* RuNO₂F₆ (space group Cmmm), at p = 4.5 GPa: r2SCAN+rVV10 calculated bandgap 1.82 eV
* CuAl2-type In₂Cu: DFT (PBEsol) density of states N(E) averaged over approximately EF ± 0.2 eV 0.382 states/eV per atom
* Mg8Cu2AlZn (space group P422), -0.5% uniaxial strain along [001]: DFT (r2SCAN) cell volume per atom 18.8 A^3/atom
* Bi₂O₂Se (space group I4/mmm), +1% equibiaxial strain in (100): DFT (r2SCAN) (remark: without LO-TO splitting) highest Γ-point phonon frequency 430 cm⁻¹
* AgCaTeI (space group R3̄m): rVV10 (remark: without LO-TO splitting) highest Γ-point phonon frequency 205 cm⁻¹
* La2Al2O2Se3S (space group Pmc21): DFT (PBEsol) lowest ω_opt(Γ) (< 0 if imaginary) 65.41 cm⁻¹, ⟨ε∞⟩ 7.743, isotropically averaged refractive index n(λ → ∞) 2.783
* rock-salt BaTe (space group Fm-3m): DFT-LDA cell volume per atom 40.3 A^3/atom [measured: volume 42.62 Å³/atom (diffraction)]
* MgBiO3 (space group R-3): DFT (r2SCAN) ΔEf -1.75 eV atom⁻¹
* WHg₃N₄ (space group I4̄2m): DFT (PBEsol) cell volume per atom 15.8 A^3/atom
* NiIr₂Si₆ (space group P3̄m1): DFT (r2SCAN) density ρ 7.761 g/cc, avg. NN distance rNN 2.395 Å, lattice constant a 3.946 Å, cell parameter along the c axis 9.705 Å, mean Ir-site bond distance (CN = 8) 2.441 Å
* SnGaTi₄ (space group P6̄m2): HSE03 calculated bandgap 0.00 eV
* L12 TiCo3 (space group Pm-3m), -3.6% biaxial strain in the (111) plane, other dimensions held: DFT (PBEsol) (remark: doubtful: the cells may be in different spin or electronic states, so their differences needn't come from the stated change) lowest ω_opt(Γ) (< 0 if imaginary) 212.9 cm⁻¹
* MoV₂Te₆ (space group C2/m): vdW-DF-C09 density of states N(E) averaged over approximately EF ± 0.4 eV 0.522 states/eV per atom
* K2H2SSe (space group Pm): DFT (PBEsol) speed of sound (shear waves, polycrystal) 1.479 km s⁻¹, Debye temperature from elastic constants 172.6 K
* ordered CdS₀.₅Se₀.₅ (space group P3m1): PBEsol on HSE06 bands with spin–orbit coupling isotropically averaged electron mobility μe at 300 K 506.7 cm²/Vs, basal-plane component of the electron mobility tensor at 300 K 513.8 cm²/Vs, μe,∥c (300 K) 492.6 cm²/Vs, μp at 300 K (isotropic average) 44.47 cm²/Vs, hole drift mobility μp (⊥ c, T = 300 K) 58.69 cm²/Vs, μh (∥ c, 300 K) 16.03 cm²/Vs
* GaCd₂LiS₄ (space group I4̄2m), ε_biax = +3% in the (001) plane, all other strains zero: hybrid DFT (HSE06) (remark: without LO-TO splitting) highest Γ-point phonon frequency 322 cm⁻¹
* TiCa₂O₄ (space group I4/mmm): hybrid DFT (HSE06) calculated bandgap 3.48 eV
* Ta4Au (space group I4/m), +1% biaxial strain in the (110) plane: hybrid DFT (HSE06) density of states N(E) averaged over approximately EF ± 0.2 eV 0.695 states/eV per atom, ΔE vs. the undeformed cell 2.712 meV atom⁻¹, mean in-plane stress σ∥ (positive = tensile) 2.396 GPa
* RhSrSb (space group P6₃/mmc): r2SCAN+rVV10 ΔEf -0.78 eV atom⁻¹
* NaLi2KI4 (space group I-42m): DFT (PBEsol) (remark: without LO-TO splitting) highest Γ-point phonon frequency 274 cm⁻¹
* Ni₂CuCa₂ (space group Immm): DFT (r2SCAN) ΔEf -0.10 eV atom⁻¹
* HfIr2Ga (space group I4/mmm): DFT (r2SCAN) density of states N(E) averaged over approximately EF ± 0.2 eV 0.205 states/eV per atom, average Fermi velocity 9.349 10⁵ m/s
* In₂ScN₃ (space group P3̄m1), -1% equibiaxial strain in (0001): DFT (PBEsol) (remark: without LO-TO splitting) highest Γ-point phonon frequency 597 cm⁻¹
* InClBr₂ (space group Cm): B1WC calculated bandgap 3.91 eV